PBEsol predicts that PdPbF6 [R-3m] (remark: doubtful: two programs disagree under PBEsol) has a lowest Γ-point phonon frequency excluding acoustic modes (imaginary reported as negative) of -53.39 cm-1.
r²SCAN predicts that V2PtC [R3m] has a density ρ of 10.96 g cm⁻³, a mean nearest-neighbor separation of 2.174 angstrom, a lattice constant a of 2.875 angstrom, a c-axis lattice parameter of 19.62 angstrom and a Pt-site bond length averaged over the 12 nearest neighbours of 2.798 angstrom.
EAM (force field) gives AlPd2Fe2 [R-3m] a lowest Γ-point phonon frequency excluding acoustic modes (imaginary reported as negative) of 133.9 cm-1.
r2SCAN+rVV10 gives NiRuSc2 [P4/mmm] (remark: doubtful: it includes the strain energy of another functional's geometry) an enthalpy of formation of -0.59 eV atom⁻¹.
N12 gives Nb2BaO6 [Pbam] a me* of 0.90 mₑ.
r2SCAN+SOC gives KNa2At3 [P-3m1] a volume of 40.8 Å³/atom.
PBEsol gives hexagonal TiZnO3 (under uniaxial strain of +2.25% in the [0001] direction, other dimensions fixed) a lowest Γ-point phonon frequency excluding acoustic modes (imaginary reported as negative) of 124.4 cm-1, a mean electronic dielectric constant ε∞ of 5.862, an isotropically averaged refractive index n(λ → ∞) of 2.421 and a ne − no of -0.219.
LAK gives ZnMg5O6 [P-6m2] (+2% biaxial strain parallel to (11-20), zero out-of-plane strain) a calculated band-gap energy of 3.33 eV.
PBEsol predicts that Ga3NiPt2Ti3 [P-62m] has a bulk modulus of 163 GPa.
r²SCAN predicts that PbMnY [P63/mmc] (remark: without LO-TO splitting) has a top zone-centre optical mode of 190 cm-1.
HSE06 gives MgCaAuAg [F-43m] an enthalpy of formation of -0.43 eV atom⁻¹.
optPBE-vdW predicts that Si2TiS3Se3 [P3m1] has a mean density of states in a window of roughly ±0.2 eV centred on EF of 0.103 states/eV per atom.
r2SCAN-L gives Ga3NiPt2Y3 [P-62m] (remark: doubtful: it includes the strain energy of another functional's geometry) an enthalpy of formation of -0.96 eV atom⁻¹.
PBEsol predicts that Mo3B4 [Immm] (on the lattice of Ta3B4) has a mean density of states in a window of roughly ±0.2 eV centred on EF of 0.505 states/eV per atom.
r²SCAN gives Al3Sc3N2O6 [C2/m] a hole effective mass mh* harmonically averaged over directions of 1.442 mₑ.
r²SCAN gives Cd3PBrI2 [Pm] (-1.5% [010] uniaxial strain) a calculated band-gap energy of 1.62 eV.
evGW0@PBEsol predicts that SnZn2Se2S2 [C2] has a calculated band-gap energy of 2.54 eV.
PBEsol gives SnZrCa2N4 [P2/m] (under 2 GPa) a volume of 12.9 Å³/atom.
PBEsol predicts that V2PdAsS4 [P-3m1] has an enthalpy of formation of -0.76 eV atom⁻¹.
r²SCAN predicts that AgLaTe [P4/nmm] (under uniaxial strain of +1.5% in the [100] direction, other dimensions fixed) has a lowest Γ-point phonon frequency excluding acoustic modes (imaginary reported as negative) of 31.55 cm-1.
HSE06 predicts that Al2CuAgO4 [P-6m2] ((0001)-plane biaxial strain: -2.4%) has a calculated band-gap energy of 2.43 eV.
TPSSh predicts that AuLaTe2 [Pnnm] has a calculated band-gap energy of 2.02 eV.
WC predicts that Ta4GeSiN2 [P-6m2] has a calculated band-gap energy of 0.00 eV.
PBEsol gives MgPbSeTe [R3m] (remark: without LO-TO splitting) a top zone-centre optical mode of 202 cm-1.
AM05 gives hexagonal Mn3Ge a mean density of states in a window of roughly ±0.2 eV centred on EF of 1.084 states/eV per atom, a spin polarization P close to the Fermi level of -8.83 % and a maximum spin magnetic moment on a single atom of 3.017 Bohr magnetons. In experiments on it, the ordered moment is 2.2 μB (hexagonal, breathing kagome, for Mn, 10 K, polarized neutron diffraction).
HLE17 predicts that V6GeAs [Pm-3] has a mean density of states in a window of roughly ±0.2 eV centred on EF of 1.307 states/eV per atom.
PBEsol predicts that Bi3Ca4Au4Sb [P-43m] has a bulk modulus of 61 GPa.
HSE06 gives SnPbGe2 [P3m1] a mean density of states in a window of roughly ±0.4 eV centred on EF of 0.068 states/eV per atom.
HSE06 predicts that hexagonal BN (+4.5% shear, axes [0001] and [1-100]) has a calculated band-gap energy of 5.49 eV. When unstrained BN (hexagonal, P63/mmc) is measured, the band gap is 6.4 eV (approximate).
r²SCAN predicts that Ba3Ga3Ge2SbO14 [P321] has a lowest Γ-point phonon frequency excluding acoustic modes (imaginary reported as negative) of 76.77 cm-1.
rVV10 predicts that TaMoS2Se2 [P-6m2] has a bulk modulus of 52 GPa.
r²SCAN predicts that WBa2O5 [Pnma] (+1% [001] uniaxial strain) has a first-shell O bond distance (max.) of 2.086 angstrom and an average Poisson strain of -0.297 %.